Calculated properties

PBE predicts that chalcopyrite Sb2SnZn(110) (8.8 Å thick) has a valence band maximum below the vacuum level of 4.45 eV.
Experimentally, SeSn (orthorhombic (GeS-type, Pnma)) has an ionisation energy of 4.92 eV ((100) face, XPS secondary cut-off). HSE06@PBE gives a 2D slab of orthorhombic SeSn (Pnma, orthorhombic) (1 monolayer) a valence band maximum below the vacuum level of 4.56 eV.
HSE06@PBE gives a 2D slab of MoSeTe (P3m1, trigonal) (number of layers: 4) (remark: doubtful) a valence band maximum below the vacuum level of 5.63 eV.
r²SCAN+D3(BJ) predicts that a 2D slab of 3R-InSe (number of layers: 2) has a valence band maximum below the vacuum level of 5.91 eV.
PBEsol predicts that Al2GaSb3(010) (Cm, monoclinic) (13.0 Å thick) has a valence band maximum below the vacuum level of 4.74 eV.
PBEsol predicts that ordered PbS0.8Te0.2(110) (I4/m, tetragonal) (6.7 Å thick) has a valence band maximum below the vacuum level of 4.25 eV.
optB88-vdW gives a sheet of Ti2CO2 (I-4m2) (3 layers) a valence band maximum below the vacuum level of 6.95 eV.
r²SCAN+rVV10 predicts that ordered Ga0.5Al0.5N(11-20) (P3m1, trigonal) (6.3 Å thick) has a valence band maximum below the vacuum level of 6.10 eV.
PBE gives the (001) surface plane of iron pyrite (FeS2) (7.9 Å thick) (remark: doubtful) a valence band maximum below the vacuum level of 4.87 eV.
PBE gives tetragonal GeO2(001) (7.2 Å thick) a valence band maximum below the vacuum level of 6.98 eV.
PBEsol gives Mg5O6Zn(100) (C2/m, monoclinic) (12.8 Å thick) a valence band maximum below the vacuum level of 5.22 eV.
HSE06 predicts that ordered Sc0.5Ga0.5N(11-20) (P3m1, trigonal) (5.0 Å thick) has a valence band maximum below the vacuum level of 5.07 eV.
LDA predicts that a 2D slab of ordered WS1.5Se0.5 (Cm, monoclinic) (1 monolayer) (remark: doubtful) has a valence band maximum below the vacuum level of 5.58 eV.
HSE06@PBE predicts that H2Sr(111) (Fm-3m, cubic) (10.2 Å thick) has a valence band maximum below the vacuum level of 4.79 eV.
PBEsol+D3 gives a 2D slab of ordered Mg0.5Zn0.5Cl2 (C2/m, monoclinic) (1 monolayer) a valence band maximum below the vacuum level of 8.06 eV.
As measured, O2Si (amorphous) has an ionisation energy of 9.4 eV. PBE gives the (0001) surface plane of low quartz (O2Si) (9.2 Å thick) a valence band maximum below the vacuum level of 8.40 eV.